crystal & symmetry & system & method & remark & result & experimental value \\
\hline
tetragonal titanium(II) hydride & - & - & WC & - & N(E) within ~0.2 eV of EF 0.380 states/eV per atom & - \\
epsilon-zirconium(II) hydride & - & - & PET-OMAD-S (machine-learned potential) & without LO-TO splitting & highest-frequency Γ mode without LO–TO splitting 1250 1/cm & - \\
NbTiMo & I4mm & - & RPBE & - & atomic volume 17 Å³/atom & - \\
D022 niobium trialuminide & - & - & DFT (r2SCAN) & - & atomic volume 16 Å³/atom & - \\
hcp elemental ruthenium & - & under 1.5 GPa pressure & PET-OMAD-S (machine-learned potential) & - & atomic volume 13 Å³/atom & Ru (P63/mmc) at ambient pressure: volume 13.57 Å³/atom (diffraction) \\
wurtzite zinc monoxide & - & under biaxial strain of +2.25% in the (0001) plane & DFT (r2SCAN) & - & electron effective mass m* 0.19 mₑ & unstrained ZnO (P63mc): electron mass 0.28 m_e (density-of-states) \\
L12 AgAu3 & Pm-3m & - & DFT-PBEsol & - & atomic volume 17 Å³/atom & - \\
MoSi2-type Al₂Os & - & under biaxial strain of +1% in the (110) plane & DFT-PBEsol & - & atomic volume 14 Å³/atom & - \\
MgNaAs & P4/nmm, no. 129 & under biaxial strain of -1% in the (001) plane & DFT-PBEsol & - & mh* (harmonic average over directions) 0.500 mₑ; strain energy Es 1.327 meV atom⁻¹; mean biaxial stress (tension positive) -0.785 GPa & - \\
antifluorite dirubidium sulfide & Fm3̄m, no. 225 & under biaxial strain of +0.8% in the (001) plane & MS2 & - & strain energy Es 0.223 meV atom⁻¹; mean biaxial stress (tension positive) 0.271 GPa & - \\
ZnCdSe₂ & P3m1, no. 156 & - & DFT-PBEsol & - & GH 19.63 GPa; E_Hill 52.77 GPa; elastic constant C11 80.94 GPa; elastic constant C12 44.24 GPa; elastic constant C13 38.72 GPa & - \\
hexagonal tungsten monocarbide & P6̄m2, no. 187 & under biaxial strain of +2.25% in the (101̄0) plane & DFT-PBEsol & - & N(E) within ~0.2 eV of EF 0.135 states/eV per atom; direction-averaged Drude plasma frequency 3.099 eV; orientationally averaged ρλ figure of merit 29.24 10⁻¹⁶ Ω m²; strain energy Es 28.20 meV atom⁻¹; mean biaxial stress (tension positive) 19.10 GPa & - \\